DFT results

According to r2SCAN+U, Co2Cs3O5Br (No. 156) has a maximum local moment m_max of 2.76 μ_B, a magnetic polarization J of 0.00 T and an energy advantage of parallel spin alignment over the best alternative arrangement of -464 meV per magnetic atom. According to DFT (r2SCAN), ScPt2Be3 (P6/mmm) has a density of 9.61 g cm⁻³ and a total density of states (TDOS) at EF of 0.444 per eV per atom. According to r2SCAN+rVV10, YNaCl4 (No. 2) has a density of 2.88 g cm⁻³, a decomposition energy (negative if stable) of -4 meV atom⁻¹ and a cohesion energy of 4.31 eV/atom. According to DFT (r2SCAN), Sr3CrRuO7 (I4mm) has a calculated bandgap of 0.00 eV. According to DFT (r2SCAN), MnFe2TiS4 (P-42m) has a calculated bandgap of 0.67 eV. At the r2SCAN, of the electrons alone, at long wavelengths level, La4O4Te3I4 (No. 3) shows an index of refraction of 2.261 and a birefringence of 0.451. According to DFT (r2SCAN), SnZnBaAs2 (No. 164) has an E_form of -0.70 eV/atom. At the r2SCAN+rVV10 level, CuAgF4 (No. 14) shows a spin polarisation of the current along its most favourable direction of 0.0 %, a maximal altermagnetic spin-splitting energy of 0.00 eV, an average altermagnetic (AM) splitting of opposite-spin bands of 0.000 eV and an E(lowest non-altermagnetic order) − E(lowest altermagnetic order) of -51.7 meV per magnetic atom. At the DFT (r2SCAN) level, BiAgLi2 (No. 216) shows a V/N of 19.6 A^3/atom. Experimentally, it has a volume of 19.10 Å³/atom (diffraction). According to r2SCAN+U, Cs3VF5 (P63/mcm) has a density of 4.74 g cm⁻³ and a decomposition energy (negative if stable) of 142 meV atom⁻¹. According to DFT (r2SCAN), Mg2Yb (No. 194) has a magnetization M of 0.00 Bohr magnetons per atom. According to hybrid DFT (HSE06), Tl2TeBr2Cl4 (No. 87) has a calculated bandgap of 2.89 eV. At the DFT (r2SCAN) level, WTaEuO6 (No. 99) shows a density of 8.45 g cm⁻³, a decomposition energy (negative if stable) of 44 meV atom⁻¹, a cohesion energy of 6.81 eV/atom and a total density of states (TDOS) at EF of 0.28 per eV per atom. At the hybrid DFT (HSE06) level, Ba2LuRuO6 (Fm-3m) shows a magnetic polarization J of 0.00 T. According to r2SCAN+rVV10, YKS2 (No. 194) has a density of 3.13 g cm⁻³, a decomposition energy (negative if stable) of 6 meV atom⁻¹ and a cohesion energy of 5.05 eV/atom. At the DFT (PBE) level, Tl3VS4 (I-43m) shows a magnetization M of 0.00 Bohr magnetons per atom.